{"formula": "InGa2AlO6", "sg": "Cm", "xc": "PBE", "calculated band gap [eV]": 2.02}
{"formula": "GeSiTi", "sg": "C2/c, no. 15", "case": "+1.5% strain along [100], no Poisson relaxation", "xc": "PBE", "calculated band gap [eV]": 0.00}
{"formula": "PbS3Si", "sg": "R3c, no. 161", "case": "uniaxial strain ε = -2% along [0001]", "xc": "HSE06", "calculated band gap [eV]": 2.04}
{"formula": "rock-salt magnesium sulfide", "sg": "Fm-3m, no. 225", "case": "P = 5 GPa", "xc": "r2SCAN0", "calculated band gap [eV]": 5.10}
{"formula": "ordered Sn0.5Si0.5C", "sg": "P63mc, no. 186", "case": "shear strain of +1.5% between the [1-100] and [0001] directions", "xc": "HSE06", "calculated band gap [eV]": 1.94}
{"formula": "B4N3P", "sg": "Pmm2, no. 25", "case": "uniaxial strain ε = +3.6% along [010]", "xc": "r²SCAN", "remark": "doubtful: so small a gap may close between the k-points", "calculated band gap [eV]": 0.05}
{"formula": "lead zirconate (PbZrO3)", "sg": "Amm2, no. 38", "xc": "r²SCAN", "calculated band gap [eV]": 3.11}
{"formula": "rock-salt RbCl", "sg": "Fm-3m", "case": "-1.5% biaxial strain in the (001) plane", "xc": "LDA", "calculated band gap [eV]": 4.63, "experimental value": "unstrained RbCl (rocksalt, Fm-3m): band gap 8.2 eV (80 K, direct, Γ15(3/2)-Γ1 interband threshold, optical absorption)"}
{"formula": "BiKO6Ti2", "sg": "I-42m, no. 121", "xc": "HSE06", "calculated band gap [eV]": 3.56, "experimental value": "K0.5Bi0.5TiO3 (alloy, P4mm): optical gap 3.01 eV (ceramic, direct, (αhν)^2 plot, UV-visible Tauc plot)"}
{"formula": "Sn4SSe3", "sg": "Pm", "xc": "GLLB-SC", "calculated band gap [eV]": 1.39, "experimental value": "Sn4SSe3 (alloy, Pnma): band gap 0.99 eV (77 K)"}
{"formula": "Ta3Se2S4", "case": "sheet, on the lattice of Mo3Se2S4", "xc": "PBEsol", "calculated band gap [eV]": 0.00}
{"formula": "zirconium silicate (ZrSiO4)", "sg": "F-43m, no. 216", "xc": "HSEsol", "calculated band gap [eV]": 6.50, "experimental value": "ZrSiO4 (amorphous): band gap 6.0 eV"}
{"formula": "CdO3SnZn", "sg": "Imm2, no. 44", "xc": "revPBE", "calculated band gap [eV]": 0.00}
{"formula": "GaO6Pb2Sb", "sg": "P4/mmm, no. 123", "xc": "PBE", "calculated band gap [eV]": 0.45}
{"formula": "MoO9Te2", "sg": "Cmmm, no. 65", "case": "P = 5 GPa", "xc": "PBE", "calculated band gap [eV]": 0.48}
{"formula": "Hf2O8SiTi", "sg": "I-4m2, no. 119", "xc": "HSE06", "calculated band gap [eV]": 5.54}
{"formula": "silica (SiO2)", "sg": "I41/amd, no. 141", "case": "P = 1.5 GPa", "xc": "rSCAN", "calculated band gap [eV]": 6.48, "experimental value": "SiO2 (phase not stated) at ambient pressure: band gap 9.0 eV (indirect)"}
{"formula": "cadmium chloride (CdCl2)", "sg": "R-3m, no. 166", "case": "same cell size and shape as CdBr2", "xc": "PBE+D3(BJ)", "calculated band gap [eV]": 3.39, "experimental value": "unstrained CdCl2 (R-3m): band gap 6.4 eV (single crystal, near-normal-incidence reflectance)"}
{"formula": "Cl3InTl2", "sg": "Cmmm, no. 65", "xc": "HSE06@PBE", "calculated band gap [eV]": 2.04}
{"formula": "ordered Ga0.5Al0.5Sb", "sg": "R3m, no. 160", "case": "biaxially strained by -3% in the (0001) plane", "xc": "HSE06@PBE", "calculated band gap [eV]": 0.97}
{"formula": "Hf2GeSiO8", "sg": "I-4", "xc": "r²SCAN", "calculated band gap [eV]": 5.15}
{"formula": "Ba2NbO6Ti", "sg": "P4/mmm, no. 123", "case": "shear strain of +3.6% between the [100] and [001] directions", "xc": "PBEsol", "calculated band gap [eV]": 0.00}
{"formula": "AlBiO6Sn2", "sg": "Fm-3m, no. 225", "xc": "PBE", "calculated band gap [eV]": 0.00}
{"formula": "AuBiI6K2", "sg": "Fm-3m, no. 225", "xc": "revPBE", "calculated band gap [eV]": 0.00}